{"compound": "stillwellite-type BaBAsO5", "measured": "BaBAsO5 (P31): volume 13.54 Å³/atom (diffraction)", "method": "HSE06", "cell volume per atom [Å³/atom]": 13.8}
{"compound": "ferrous pyrophosphate", "space_group": "P-1, No. 2", "measured": "volume 11.12 Å³/atom (diffraction)", "method": "r2SCAN+U", "cell volume per atom [Å³/atom]": 11.2}
{"compound": "BaPtAs2", "space_group": "Cmcm, No. 63", "method": "r²SCAN", "cell volume per atom [Å³/atom]": 23.5}
{"compound": "tellurium disulfide", "space_group": "R-3m, No. 166", "method": "r2SCAN+rVV10", "cell volume per atom [Å³/atom]": 24.9}
{"compound": "D023 hafnium trialuminide", "method": "r²SCAN", "cell volume per atom [Å³/atom]": 16.9}
{"compound": "SrCaCu(PO4)2", "space_group": "Cm, No. 8", "method": "r2SCAN+U", "cell volume per atom [Å³/atom]": 13.6}
{"compound": "CsCu3TiSe4", "space_group": "P2_1/m, No. 11", "method": "r2SCAN+rVV10", "cell volume per atom [Å³/atom]": 24.0}
{"compound": "ordered AgIn0.5Ga0.5Se2", "space_group": "I-4, No. 82", "method": "r²SCAN", "cell volume per atom [Å³/atom]": 26.4}
{"compound": "Sc3BSb", "space_group": "Pm-3m", "method": "r²SCAN", "cell volume per atom [Å³/atom]": 19.8}
{"compound": "MgZnNiTi3O9", "space_group": "P3", "method": "r2SCAN+U", "cell volume per atom [Å³/atom]": 10.2}
{"compound": "Ba3In3N5", "space_group": "C2/c", "method": "r²SCAN", "cell volume per atom [Å³/atom]": 20.2}
{"compound": "Zr2Pd2Au", "space_group": "I4/mmm, No. 139", "method": "r²SCAN", "cell volume per atom [Å³/atom]": 18.4}
{"compound": "Th3CoPd2", "space_group": "P21/m", "method": "r²SCAN", "cell volume per atom [Å³/atom]": 23.4}
{"compound": "Y2ZrO5", "space_group": "Pnma, No. 62", "method": "r2SCAN+rVV10", "cell volume per atom [Å³/atom]": 11.7}
{"compound": "Sc3TiNi4", "space_group": "P4/mmm, No. 123", "method": "r²SCAN", "cell volume per atom [Å³/atom]": 15.1}
{"compound": "glaserite-type K3ScV2O8", "measured": "volume 15.36 Å³/atom (293 K, diffraction)", "method": "PBEsol", "cell volume per atom [Å³/atom]": 15.1}
{"compound": "Zn2GeSe4", "space_group": "I-42m, No. 121", "method": "r²SCAN", "cell volume per atom [Å³/atom]": 24.5}
{"compound": "AgCuSnTe3", "space_group": "Cc, No. 9", "method": "r2SCAN+rVV10", "cell volume per atom [Å³/atom]": 30.5}
{"compound": "AgMg2GaS4", "space_group": "I-42m, No. 121", "method": "r²SCAN", "cell volume per atom [Å³/atom]": 22.1}
{"compound": "Ba2GdMoO6", "space_group": "C2/m", "method": "r2SCAN+U", "cell volume per atom [Å³/atom]": 15.2}
{"compound": "RbPbIO6", "space_group": "P6_322, No. 182", "method": "HSE06", "cell volume per atom [Å³/atom]": 18.0}
{"compound": "Ho2W2C3", "space_group": "C2/m", "method": "r²SCAN", "cell volume per atom [Å³/atom]": 14.5}
{"compound": "orthorhombic lanthanum ferrite", "measured": "volume 12.10 Å³/atom (50 K, diffraction)", "method": "r2SCAN+U", "cell volume per atom [Å³/atom]": 12.2}
{"compound": "Sb3S4Cl", "space_group": "C2/m", "method": "HSE06", "cell volume per atom [Å³/atom]": 29.6}